crystal	space group	system	functional	remark	result	measured
Sc2ZrCo3	P4/mmm	-	HSEsol	-	largest spin moment on one atom 1.406 μB	-
NaFeCr2O8	C2/m	-	DFT-PBEsol	-	largest spin moment on one atom 3.829 μB	-
cubic barium nickel trioxide	-	on the lattice of SrNiO3	DFT-r2SCAN	-	largest spin moment on one atom 0.958 μB	-
NaHoS2	R-3m	-	DFT-r2SCAN	not the ground state	largest spin moment on one atom 3.962 μB	-
antifluorite dipotassium hexachlororhenate	Fm-3m	+3% uniaxial strain along [001]	DFT-PBEsol	not the ground state	largest spin moment on one atom 2.294 μB; energy relative to the unstrained cell 1.056 meV/atom; uniaxial stress, positive in tension 0.505 GPa	unstrained K2ReCl6 (Fm-3m): ordered moment = 2.6 μB (for Re, neutron diffraction)
Co2Pt	Cmcm	spins up-down-up-down	WC	-	largest spin moment on one atom 1.248 μB; energy relative to the parallel start 292.4 meV per Co atom	-
Cu4O3	I41/amd	-0.8% biaxial strain in the (110) plane	HISS	-	largest spin moment on one atom 0.754 μB	Cu4O3 (I41/amd): ordered moment = 0.46 μB (for Cu, on Cu²⁺, the only magnetic site, by neutron diffraction, on a natural single crystal)
Li2CrI4	C2/m	-	DFT-PBEsol	-	largest spin moment on one atom 3.627 μB	-
cubic PuAl3	-	+4.5% biaxial strain in the (001) plane	HSE03	doubtful: the result may have an error that comes from the set-up or the analysis	largest spin moment on one atom 4.765 μB	-
AlFeO3	R3c	-	DFT-PBEsol	not the ground state	largest spin moment on one atom 4.001 μB	-
ErCoC	P42/mmc	-	DFT-PBEsol	-	largest spin moment on one atom 2.672 μB	-
Sc2MnZrO6	R3	on the lattice of Sc2MnTiO6	BEEF-vdW	-	largest spin moment on one atom 4.416 μB	-
Mg2Sc2Co	I4/mmm	at 2 GPa	DFT-PBEsol	doubtful: the k-mesh, or the interpolation on it, may be too coarse	largest spin moment on one atom 0.625 μB	-
SbNiF6	R-3	at 4.5 GPa	DFT-HSE06	-	largest spin moment on one atom 1.738 μB	-
MgAg2MnO4	P2/m	-2.25% biaxial strain in the (001) plane, other dimensions held	DFT-HSE06	-	largest spin moment on one atom 2.757 μB; energy relative to the unstrained cell 11.68 meV/atom; mean in-plane stress, positive in tension -7.407 GPa	-
Ag2Cr3NbS8	R-3m	spins parallel	PBEsol+SOC	-	largest spin moment on one atom 2.810 μB; largest orbital moment on one atom, in size 0.028 μB	-
cesium tetrafluoromanganate(II)	I4/mmm	-	OFR2	-	largest spin moment on one atom 4.538 μB	-
Mo2Re2S3Te5	P3m1	at 1.5 GPa	HSE03	-	largest spin moment on one atom 0.777 μB	-
manganic chloride	R-3	-	LDA+U	-	largest spin moment on one atom 3.824 μB	-
TlFeCl6	R-3	spins up-up-down	BLYP	-	largest spin moment on one atom 3.719 μB; energy relative to the parallel start -18.63 meV per Fe atom	-
MnZnS2	P3m1	spins alternating (10-10) planes	DFT-r2SCAN	-	largest spin moment on one atom 4.298 μB; energy relative to the ferromagnetic start -127.9 meV per Mn atom	-
Cs2FeBrF6	I4/mmm	spins alternating (101) planes	N12-SX	-	largest spin moment on one atom 4.235 μB	-
SrV10O15	Cmce	+1% uniaxial strain along [010]	DFT-HSE06	doubtful	largest spin moment on one atom 1.842 μB	-
Sr3Cr2O8	R-3m	+1.5% uniaxial strain along [0001]	DFT-PBEsol	doubtful: differences from other cells or methods may come from unequal k-meshes, smearings or other settings	largest spin moment on one atom 0.721 μB	-
distrontium iridium tetroxide	P2/m	-	SCAN+rVV10	-	largest spin moment on one atom 0.583 μB	Sr2IrO4 (I41/acd): ordered moment = 0.208 μB (for Ir, at 4 K, by neutron diffraction, on a single crystal)
Rb2FeSe2O6	R-3m	-	DFT-HSE06	-	largest spin moment on one atom 3.695 μB	-
Lu2V2O7	Fd-3m	on the lattice of Lu2Zr2O7	DFT-HSE06	-	largest spin moment on one atom 1.042 μB	unstrained Lu2V2O7 (Fd-3m): ordered moment = 0.95 μB (powder, for V, 5 K, SQUID saturation moment per V)
BaMnOsO6	P312	spins 120° spiral	DFT-PBEsol	-	largest spin moment on one atom 2.384 μB; energy relative to the parallel start 38.93 meV per Mn atom	-
Pb2RuTaO6	P4/mmm	at 15 GPa	DFT-HSE06	-	largest spin moment on one atom 0.766 μB	-
RbCaVI2Cl4	C2	spins alternating (001) planes	DFT-PBEsol	-	largest spin moment on one atom 1.853 μB; energy relative to the ferromagnetic start 0.07 meV per V atom	-
Lu2CoCuO6	R-3	-	DFT-PBEsol	-	largest spin moment on one atom 0.729 μB	-
Mg4MnCd3S4Te4	Cm	-	DFT-HSE06	-	largest spin moment on one atom 4.501 μB	-